Formula; Space group; Case; Functional; Result; expt.
Tl2TeCl6; P2_1/c; -; r²SCAN+rVV10; ΔE_f -1.03 eV atom⁻¹; -
Na5Co7F24; P-1; -; r²SCAN+U; magnetic moment per atom 0.06 μB/atom; -
ScMg2Cu; Cmcm; -; r2SCAN; magnetic moment per atom 0.00 μB/atom; -
cubic PbTiO3; Pm-3m; -; r2SCAN; V/N 12.2 A^3/atom; PbTiO3 (P4mm): volume 12.66 Å³/atom (90 K, diffraction)
MnRuO4; P2_1/c; -; HSE06; HSE06 band gap 1.33 eV; -
Zr2AgB2; P6_3/mmc; -; r2SCAN; V/N 14.6 A^3/atom; -
W4IrBC3; P6_3mc; -; r2SCAN; V/N 11.1 A^3/atom; -
K2TeO3; P-3; -; PBE; calculated minimum vertical gap between the valence and conduction bands 3.74 eV; -
YCo2C2; P6_3/mmc; -; r2SCAN; B_0 210 GPa; -
SrFeO4; I4_1/a; bands: r2scan; r2SCAN; "frontier d-band width W 0.78 eV; magnitude of the largest tight-binding hopping matrix element of the frontier d bands 0.089 eV; spread of the on-site energies of the frontier d orbitals 0.05 eV"; -
ordered W0.25Mo0.75O2; P1; -; r2SCAN; V/N 11.0 A^3/atom; -
Fe2SiO4F; P-1; -; a test of r²SCAN+U's magnetic order (no splitting calculated); HSE06 mean altermagnetic band splitting 0.000 eV; -
Na2SiTeO6; R3; -; r2SCAN; "D_calc 4.35 g/cm3; cohesion energy 4.59 eV atom⁻¹"; -
TlScS2; P6_3/mmc; -; HSE06 with spin-orbit coupling; "difference between the direct and fundamental band gaps (HSE06+SOC) 1.38 eV; spin–orbit lowering of the HSE06 gap E_g 0.20 eV"; -
Cs4Sn5; I4mm; -; r2SCAN; ΔE_f -0.26 eV atom⁻¹; -
Y3Pd4; R-3; -; r2SCAN; "D_calc 7.98 g/cm3; energy relative to competing phases -22 meV atom⁻¹; cohesion energy 5.04 eV atom⁻¹; electronic DOS g(E_F) 0.39 per eV per atom"; -
TlLu(CO3)2; P2_1/m; -; PBE0; magnetic moment per atom 0.00 μB/atom; -
MgAl2ZrN4; R-3m; -; HSE06; calculated minimum vertical gap between the valence and conduction bands 3.09 eV; -
Cs2MnI4; P2_1/m; -; PBE; "D_calc 3.79 g/cm3; energy relative to competing phases -19 meV atom⁻¹; cohesion energy 2.65 eV atom⁻¹"; -
Sr2Pb; Pnma; -; HSE06; calculated minimum vertical gap between the valence and conduction bands 0.26 eV; -
Mg2Ni3GaO8; Imm2; -; r2SCAN; "D_calc 5.13 g/cm3; cohesion energy 4.85 eV atom⁻¹; electronic DOS g(E_F) 0.20 per eV per atom"; -
La4Y2Pb2C; I4/mmm; -; r²SCAN+rVV10; ΔE_f -0.55 eV atom⁻¹; -
perovskite LaPdO3; -; -; PBEsol+DMFT at 600 K, paramagnetic; "DMFT mass enhancement 1/Z 1.5; electronic specific heat coefficient γ per formula unit from dynamical mean-field theory 5.9 mJ/(mol K²); largest DMFT instantaneous on-site magnetic moment (z component) 1.18 Bohr magnetons; max. long-lived local moment m_z (DMFT, PM phase) 0.3 Bohr magnetons; band gap of the paramagnetic state from DMFT 0.0 eV"; -
cubic CaFeO3; -; -; r2SCAN; ΔE_f -2.24 eV atom⁻¹; -
Eu2HfZrO6; I4/m; -; PBE; ΔE_f -3.26 eV atom⁻¹; -
Cu4IBr2Cl; P-42m; -; r²SCAN+rVV10; "G 12 GPa; modulus of elasticity 32 GPa"; -
MgZrF6; P-31c; -; r²SCAN0; "calculated minimum vertical gap between the valence and conduction bands 10.64 eV; D_calc 3.57 g/cm3; energy relative to competing phases 19 meV atom⁻¹"; -
NaTaCl6; P-31c; -; HSE06; calculated E_gap 4.01 eV; -
AgMnCl3; R-3; -; r²SCAN+U; "D_calc 3.91 g/cm3; energy relative to competing phases 7 meV atom⁻¹"; -
MnPF6; R-3; -; r²SCAN+U; "D_calc 2.85 g/cm3; energy relative to competing phases 349 meV atom⁻¹"; -
LiCu2RhCl6; C2; -; HSE06; calculated minimum vertical gap between the valence and conduction bands 2.55 eV; -
Hg2GeS4; I-4; -; DD-RSH-CAM with spin-orbit coupling; calculated E_gap 2.28 eV; -